zircon lutetium orthovanadate was studied in HSE06 hybrid DFT, where its calculated VBM–CBM gap equals 4.40 eV. As measured, LuVO4 (I41/amd) has a band gap of 3.76 eV (optical absorption). Within HSE06 hybrid DFT, rocksalt calcium telluride (at a pressure of 6 GPa) is found to have a calculated VBM–CBM gap of 1.81 eV. Measurements on CaTe (Fm-3m) at ambient pressure find an optical gap of 4.1 eV. Within DFT-LDA, CdZnSe2 [P3m1] is found to have a calculated VBM–CBM gap of 0.81 eV. Experimentally, CdZnSe2 (alloy, F-43m) has a band gap of 2.1 eV (experimental value quoted from Adachi's 2009 compilation). Within DFT (PBE), δ-Ni₂Al₃ is found to have a calculated VBM–CBM gap of 0.00 eV.